Computed values

compound & space group & system & lab value & theory & remark & result \\
\hline
cubic Cu$_7$Si & Fm$\bar{3}$m & +0.5% uniaxial strain along [110] & - & r2SCAN+rVV10 & - & density of states N(E) averaged over approximately E$_F$ ± 0.2 eV 0.256 states/eV per atom; E(ε) − E(0) 0.151 meV per atom; uniaxial stress (tension positive) 0.867 GPa \\
orthorhombic Cu$_2$AgRu & Pmm2 & - & - & r²SCAN & - & electron-phonon mass enhancement parameter λ 0.394; electron mean free path λ (300 K) 8.821 nm \\
tetragonal ordered Ta$_{0.2}$Nb$_{0.8}$ & I4/mmm & - & - & vdW-DF-cx & - & density of states N(E) averaged over approximately E$_F$ ± 0.2 eV 1.499 states/eV per atom \\
triclinic Al$_2$SeSCl$_2$ & P$\bar{1}$ & - & - & LDA & - & E$_f$ -1.35 eV per atom \\
tetragonal ZnIr$_2$V & P4/mmm & +2% biaxial strain in the (001) plane & - & HSE & - & theoretical E$_{gap}$ 0.00 eV \\
orthorhombic ordered Mg$_{0.25}$Zn$_{0.75}$Se$_{0.25}$S$_{0.5}$Te$_{0.25}$ & Amm2 & - & - & r²SCAN & - & theoretical E$_{gap}$ 1.63 eV \\
tetragonal Pt$_2$IrMo$_3$ & P4/mmm & - & - & SCAN & doubtful: it includes the strain energy of another functional's geometry & E$_f$ -0.40 eV per atom \\
ZnGa2SSe3 & P1 & - & - & GGA-PBEsol & - & Debye temperature Θ$_D$ from the average sound velocity 273.2 K \\
monoclinic Ti$_2$LaCsO$_6$ & C2/m & - & - & HSE & doubtful & electron effective mass m* 1.15 m_0 \\
monoclinic AlNaSeS & C2 & - & - & r²SCAN & - & electron effective mass m* 0.27 m_0 \\
VMo3Cu4Al4 & I4mm & at 16 GPa & - & r²SCAN & - & frequency of the lowest Γ-point optical mode (negative values denote imaginary frequencies) 13.45 cm⁻¹ \\
α-Ti & P63/mmc & +2% uniaxial strain along [0001] & unstrained Ti (P63/mmc): volume 17.66 Å³/atom (diffraction) & AM05 & - & volume 17.0 Å³ per atom \\